H₂P₂ZrO₆ (P3̄m1) was studied in r²SCAN+D3(BJ), where its calculated minimum direct band gap equals 4.883 eV.
Within HSE06, BeHgCdSe₃ (Imm2) is found to have a calculated minimum direct band gap of 1.310 eV.
AuAlSe2 (I-42d) (on the lattice of AgAlSe2) was studied in HSE06, where its calculated minimum direct band gap equals 1.110 eV.
Within HSE06, Mg₂Zn₂Se₃Te (Cm) is found to have a calculated minimum direct band gap of 1.583 eV.
SrLi₄P₂ (R3̄m) was studied in LDA, where its calculated minimum direct band gap equals 1.753 eV.
NbVO₅ (P4/nmm) (under 3 GPa) was studied in PBEsol, where its calculated minimum direct band gap equals 1.709 eV.
Within HSE06, Mg3BN3 (P63/mmc) is found to have a calculated minimum direct band gap of 2.510 eV.
pyrochlore lutetium titanate (biaxial ε∥ = +0.5%, (001) plane) was studied in HSE06, where its calculated minimum direct band gap equals 4.304 eV.
Y₃InS₆ (R3) was studied in r²SCANh, where its calculated minimum direct band gap equals 3.118 eV.
Cd₄ZnSe₂Te₃ (Imm2) was studied in r²SCAN0, where its calculated minimum direct band gap equals 2.314 eV.
Within HSE06, Ba₂H₃Br (P3̄m1) is found to have a calculated minimum direct band gap of 3.446 eV.
Within evGW@r²SCAN, AuC₂N₃ (Cmcm) is found to have a calculated minimum direct band gap of 4.875 eV.
beta-NaFeO2-type magnesium silicon nitride (+2.4% uniaxial strain parallel to [100]) was studied in M05, where its calculated minimum direct band gap equals 7.219 eV. In the lab, MgSiN2 (Pna21) shows a smallest direct gap of 6.35 eV (film, optical transmittance).
Within HSE06, MgSe (P42/mnm) (at 1.5 GPa) is found to have a calculated minimum direct band gap of 3.743 eV. In the lab, MgSe (zinc blende, F-43m) at ambient pressure shows a band gap of 4.05 eV (300 K).
CaAuF5 (P-1) (+1% biaxial strain in the (001) plane, other dimensions held) was studied in DD-RSH-CAM, where its calculated minimum direct band gap equals 8.938 eV.
Within N12-SX, WMoS4 (P-6m2) (+3% biaxial strain in the (0001) plane) is found to have a calculated minimum direct band gap of 1.572 eV. As measured, unstrained Mo0.5W0.5S2 (alloy, 2H, P63/mmc) has a smallest direct gap of 1.94 eV (80 K, reflectance spectroscopy).